Simulation summary

ordered W0.25Mo0.75O3 (Pm), +4.5% (001) biaxial strain, out-of-plane dimension fixed by rev-vdW-DF2 => mean distance to the nearest neighbour 1.790 Å, shortest distance from Mo to its first shell of neighbours 1.683 Å, longest distance from Mo to its first shell of neighbours 2.304 Å
CaMn2Ga2 (I4/mmm) by vdW-DF2 => net moment 1.09 μB per atom
RbAu3S2 (C2/m), -1.5% uniaxial strain along [010] by r2SCAN meta-GGA => lattice constant a 19.91 Å, lattice constant b 4.360 Å, lattice constant c 8.411 Å, density 7.375 g/cm³, mean distance to the nearest neighbour 2.482 Å, shortest distance from S to its first shell of neighbours 2.305 Å
HfTiO4 (P21/c), -2% uniaxial strain along [100] by DFT (PBEsol) => volume 11.3 Å³ per atom
HfSnTi2O8 (P2) by DFT (PBE) (remark: doubtful) => hole mass (harmonic mean over directions) 2.792 m_e
KScZr2O6 (I-42m) by r2SCAN meta-GGA => theoretical band gap 3.59 eV
Hf2Au3In3 (Amm2) by LAK => density of states within about 0.2 eV of the Fermi level 0.432 states/eV per atom
Ba4FeNiO8 (Pc), +0.75% (001) biaxial strain by DFT (PBE) => longest distance from Fe to its first shell of neighbours 1.803 Å, strain normal to the (001) plane -0.969 %
CaSrSn2Se6 (P4/mmm) by vdW-DF (remark: doubtful: it includes the strain energy of another functional's geometry) => energy relative to the Imm2 structure 264.0 meV/atom
La4Ni3O10 (I4/mmm) by PBE+U => largest spin moment on one atom 1.560 μB
Y3GaN4 (P3m1), under 16 GPa pressure by GW (G₀W₀@PBE) => theoretical smallest direct gap 1.633 eV
HfZr2N3 (I4/mmm) by PET-OMat-S (machine-learned potential) => lowest optical phonon at the zone centre (negative if imaginary) 134.3 cm⁻¹
ordered SnS1.5Se0.5 (P-3m1) by DFT (PBE) (remark: doubtful: it includes the strain energy of another functional's geometry) => energy of formation -0.02 eV per atom
CrI2 (P21), +4.5% biaxial strain in the (010) plane, other dimensions held by vdW-DF-C09 => largest spin moment on one atom 3.809 μB [observed: unstrained CrI2 (Cmc21): ordered moment 2.95 μB (for Cr, 8 K, time-of-flight neutron powder diffraction)]
CuIn2Al3O8 (Cm) by DFT-LDA => net moment 0.00 μB per atom
AsSI (Pnma), +2% (001) biaxial strain by rev-vdW-DF2 => energy relative to the unstrained cell 3.028 meV/atom, mean in-plane stress, positive in tension 0.907 GPa
In2GaAlO6 (P-6m2), at 8 GPa by r2SCAN meta-GGA => mean electron mass 0.28 electron masses
Hf2WC3 (I4/mmm) by WC => volume 11.5 Å³ per atom
wurtzite GaN (P63mc), +3.6% biaxial strain in the (0001) plane by GFN1-xTB (tight binding) => volume 13.7 Å³ per atom [observed: unstrained GaN (P63mc): volume 11.52 Å³/atom (diffraction)]
L10 PtZn by PET-OMat-S (machine-learned potential) => lowest optical phonon at the zone centre (negative if imaginary) 150.5 cm⁻¹
YLaSiGeO7 (P1) by DFT (PBE) (remark: doubtful) => hole mass (harmonic mean over directions) 2.852 m_e
ordered Au2In0.5Ga0.5 (C2) by DFT (PBEsol) => density of states within about 0.2 eV of the Fermi level 0.288 states/eV per atom
AlB3N4 (P-43m), +4.5% [111] uniaxial strain by DFT (PBE) => theoretical band gap 3.44 eV
Ga2Al2N3As (Cm), +1% biaxial strain in the (010) plane by DFT (PBEsol) => density of states within about 0.2 eV of the Fermi level 0.063 states/eV per atom
TiTaNbN3 (P3m1) by r2SCAN meta-GGA => energy of formation -1.39 eV per atom
wurtzite GaAs by DFT (PBEsol) => density 5.218 g/cm³, mean distance to the nearest neighbour 2.461 Å, lattice constant a 4.010 Å, lattice constant c 6.609 Å, shortest distance from Ga to another atom 2.461 Å [observed: a = 3.989, c = 6.564 Å (powder); GaAs (zincblende, F-43m): density 5.316 g/cm³ (300 K)]
HgTiO3 (R-3c), +1% uniaxial strain along [1-100] by DFT (PBE) => mean electron mass 0.43 electron masses
GaSe (Fm-3m) by vdW-DF-C09 => energy of formation -0.46 eV per atom [observed: GaSe (P-6m2): formation enthalpy -159 kJ/mol (298 K)]
Ba4Zr3TiO12 (P4/mmm) by DFT (PBEsol) (remark: doubtful) => hole mass (harmonic mean over directions) 1.384 m_e
CoS2 (Pa-3), spins alternating (001) planes by r2SCAN meta-GGA => density of states within about 0.4 eV of the Fermi level 0.573 states/eV per atom, largest spin moment on one atom 0.771 μB [observed: CoS2 (Pa-3): ordered moment 0.85 μB (for Co, neutron diffraction)]
WCrO6 (P4/mmm), at 3 GPa by DFT (PBEsol) (remark: doubtful) => volume 12.5 Å³ per atom
Ba3TiSn2O9 (P-3m1) by SevenNet-l3i5 (machine-learned potential) => lowest optical phonon at the zone centre (negative if imaginary) 90.78 cm⁻¹